{"compound": "orthorhombic manganese cobalt boride MnCoB2", "space_group": "Pmn2_1", "method": "PBE", "unit cell dimension a [Å]": 3.022, "lattice constant b [Å]": 5.311, "c-axis lattice parameter [Å]": 4.011, "calculated density [g cm⁻³]": 6.992, "mean nearest-neighbour (NN) spacing [Å]": 1.967, "smallest interatomic separation [Å]": 1.819}
{"compound": "tetragonal intermetallic Pt3Fe", "space_group": "P4/mmm", "system": "Au_Pt (site 1 of 2), 1 in 24", "method": "PBE", "unit cell dimension a [Å]": 3.931, "c-axis lattice parameter [Å]": 3.880, "average nearest-neighbor distance at the 12-coordinate dopant site [Å]": 2.792, "ΔV/V (per-atom volumes) [%]": 0.507}
{"compound": "orthorhombic intermetallic WPtPd (100) surface", "space_group": "Imm2", "system": "5.5 Å film", "method": "r2SCAN", "remark": "doubtful: it includes the strain energy of another functional's geometry", "specific surface energy [J m-2]": 2.25}
{"compound": "2H-molybdenum ditelluride", "space_group": "P6_3/mmc", "system": "2D sheet, 2 layers", "method": "r²SCAN+rVV10", "remark": "doubtful", "electron band mass [mₑ]": 0.53}
{"compound": "SrEuSi4", "space_group": "I-4m2", "method": "r2SCAN", "near-EF spin polarization [%]": 70.54, "maximum atom-resolved spin moment [μ_B]": 6.434}
{"compound": "trigonal indium gallium aluminum arsenide InGaAlAs3 (11-20) surface", "space_group": "P3m1", "system": "8.2 Å film", "method": "r2SCAN", "remark": "doubtful: it includes the strain energy of another functional's geometry", "specific surface energy [J m-2]": 0.65}
{"compound": "calcite-type zinc carbonate", "measured": "volume 9.39 Å³/atom (diffraction)", "method": "RPBE", "cell volume per atom [Å3/atom]": 10.2}
{"compound": "monoclinic Mg2GeSiN4", "space_group": "Pc", "method": "MACE-MPA-0 (machine-learned potential)", "E_form [eV/atom]": -0.94}
{"compound": "cubic intermetallic SrMg (110) surface", "space_group": "Pm-3m", "system": "17.8 Å film", "method": "LDA", "remark": "doubtful: it includes the strain energy of another functional's geometry", "specific surface energy [J m-2]": 0.56}
{"compound": "tetragonal bismuth oxide bromide", "measured": "formation enthalpy -297 kJ/mol", "method": "r2SCAN", "remark": "doubtful: it includes the strain energy of another functional's geometry", "E_form [eV/atom]": -1.32}
{"compound": "TiW3Al2C2", "space_group": "P-3m1", "method": "PBEsol", "electronic density of states near the Fermi level (within about 0.4 eV) [states/eV per atom]": 0.456}
{"compound": "cassiterite (stannic oxide)", "measured": "band gap 3.6 eV (bulk)", "method": "LDA (VWN)", "calculated bandgap [eV]": 0.86}